Simulation summary

Task: estimate the DFT (r2SCAN) result for HfZrCN (space group P4/mmm) (remark: without LO-TO splitting).
Answer: highest zone-center phonon 547 cm⁻¹

Q: What does HSEsol give for TiZnAl (space group P-6m2) (remark: without LO-TO splitting)?
A: The highest zone-center phonon is 370 cm⁻¹.

Task: estimate the DFT (r2SCAN) result for AgCuZnTiSe<sub>4</sub> (space group I-4) (remark: without LO-TO splitting).
Answer: highest zone-center phonon 314 cm⁻¹

Q: What does PET-MAD-S 1.6 (machine-learned potential) give for TiAg (space group P4/mmm) (remark: without LO-TO splitting)?
A: The highest zone-center phonon is 216 cm⁻¹.

Q: What does hybrid DFT (HSE06) give for Be5Cu (space group F-43m) (remark: without LO-TO splitting)?
A: The highest zone-center phonon is 942 cm⁻¹.

Task: estimate the PET-OMat-S (machine-learned potential) result for Ba<sub>2</sub>LiAuAs<sub>2</sub> (space group P-6m2) (biaxial ε<sub>∥</sub> = -1%, (10-10) plane) (remark: without LO-TO splitting).
Answer: highest zone-center phonon 340 cm⁻¹

Q: What does BEEF-vdW give for Rb<sub>2</sub>Ga<sub>2</sub>SiGe (space group P-6m2) ((0001)-plane biaxial strain: +3%, cell clamped out of plane) (remark: without LO-TO splitting)?
A: The highest zone-center phonon is 266 cm⁻¹.

Q: What does DFT (r2SCAN) give for Rh<sub>2</sub>Ni<sub>3</sub> (space group Immm) (biaxial ε<sub>∥</sub> = -1%, (100) plane) (remark: without LO-TO splitting)?
A: The highest zone-center phonon is 253 cm⁻¹.

Q: What does DFT (r2SCAN) give for KH<sub>2</sub>SI (space group Pmma) (remark: without LO-TO splitting)?
A: The highest zone-center phonon is 2554 cm⁻¹.

Q: What does DFT (r2SCAN) give for Tl<sub>2</sub>CdZnF<sub>6</sub> (space group P4/mmm) (pressure: 4 GPa) (remark: without LO-TO splitting)?
A: The highest zone-center phonon is 547 cm⁻¹.

Q: What does HISS give for CsHgBiF<sub>6</sub> (space group P312) (remark: without LO-TO splitting)?
A: The highest zone-center phonon is 434 cm⁻¹.

Task: estimate the r2SCAN+D3(BJ) result for ZrSe<sub>2</sub>Br<sub>2</sub> (space group C2/m) (biaxial ε<sub>∥</sub> = -2.4%, (001) plane) (remark: without LO-TO splitting).
Answer: highest zone-center phonon 326 cm⁻¹

Q: What does DFT (PBEsol) give for CaPd<sub>2</sub>Sn (space group R-3m) (uniaxial strain ∥ [1-100]: +4.5%, transverse dimensions constant) (remark: without LO-TO splitting)?
A: The highest zone-center phonon is 224 cm⁻¹.

Q: What does DFT (r2SCAN) give for CdZn<sub>2</sub>Te<sub>3</sub> (space group P3m1) (remark: without LO-TO splitting)?
A: The highest zone-center phonon is 185 cm⁻¹.

Task: estimate the PET-OMat-S (machine-learned potential) result for Ta<sub>8</sub>Ag (space group I4/mmm) (remark: without LO-TO splitting).
Answer: highest zone-center phonon 162 cm⁻¹

Task: estimate the SevenNet-l3i5 (machine-learned potential) result for Ti3WO8 (space group Immm) (remark: without LO-TO splitting).
Answer: highest zone-center phonon 679 cm⁻¹

Task: estimate the DFT (r2SCAN) result for MgCdHg4Te6 (space group P3m1) (+1.5% biaxial strain in the (0001) plane) (remark: without LO-TO splitting).
Answer: highest zone-center phonon 251 cm⁻¹

Task: estimate the DFT (LDA) result for CsInCl<sub>2</sub> (space group R-3m) (remark: without LO-TO splitting).
Answer: highest zone-center phonon 148 cm⁻¹

Task: estimate the DFT (PBEsol) result for AuAg2Zn (space group P4/mmm) (remark: without LO-TO splitting).
Answer: highest zone-center phonon 179 cm⁻¹

Q: What does DFT (PBEsol) give for SrPbLaTaO<sub>6</sub> (space group Cm) (remark: without LO-TO splitting)?
A: The highest zone-center phonon is 759 cm⁻¹.

Task: estimate the DFT (PBEsol) result for CsYHgBr<sub>6</sub> (space group P312) (pressure: 1 GPa) (remark: without LO-TO splitting).
Answer: highest zone-center phonon 204 cm⁻¹

In experiments on SnS2 (P-3m1), the highest zone-centre phonon is 339 cm⁻¹ (single crystal, room-temperature far-infrared reflectivity).
Task: estimate the MACE-MPA-0 (machine-learned potential) result for SnS<sub>2</sub> (tin disulfide) (space group Pbcn) (remark: without LO-TO splitting).
Answer: highest zone-center phonon 298 cm⁻¹

Q: What does HISS+SOC give for IrGe<sub>2</sub> (space group Fm-3m) (remark: without LO-TO splitting)?
A: The highest zone-center phonon is 187 cm⁻¹.

Task: estimate the hybrid DFT (HSE06) result for MgAu2ZnSn (space group P3m1) (remark: without LO-TO splitting).
Answer: highest zone-center phonon 251 cm⁻¹

Q: What does MACE-MPA-0 (machine-learned potential) give for AgCu<sub>2</sub>SbTe<sub>4</sub> (space group I-42m) (biaxial ε<sub>∥</sub> = -0.75%, (110) plane) (remark: without LO-TO splitting)?
A: The highest zone-center phonon is 159 cm⁻¹.

Task: estimate the SevenNet-l3i5 (machine-learned potential) result for Sr2TiRuO6 (space group I4/m) (at 20 GPa) (remark: without LO-TO splitting).
Answer: highest zone-center phonon 874 cm⁻¹

Measurements on unstrained SiC (3-layer polytype, F-43m) find a highest zone-centre phonon of 795 cm⁻¹ (Raman).
Task: estimate the HSEsol result for SiC (silicon carbide) (space group P3m1) (biaxial ε<sub>∥</sub> = +3%, (11-20) plane) (remark: without LO-TO splitting).
Answer: highest zone-center phonon 903 cm⁻¹

Q: What does SG4 give for Hg2ZnSeTe2 (space group Imm2) (remark: without LO-TO splitting)?
A: The highest zone-center phonon is 180 cm⁻¹.

Task: estimate the DFT (PBEsol) result for WGe2 (space group I4/mmm) (remark: without LO-TO splitting).
Answer: highest zone-center phonon 269 cm⁻¹

Q: What does DFT (PBEsol) give for Ag2ZnPbTe4 (space group I-4) (remark: without LO-TO splitting)?
A: The highest zone-center phonon is 174 cm⁻¹.

Q: What does DFT (r2SCAN) give for A15 Nb3Sn (space group Pm-3n) (-2% uniaxial strain along [111]) (remark: without LO-TO splitting)?
A: The highest zone-center phonon is 209 cm⁻¹.

Q: What does hybrid DFT (HSE06) give for HfNbMo<sub>2</sub> (space group P4/mmm) (remark: without LO-TO splitting)?
A: The highest zone-center phonon is 250 cm⁻¹.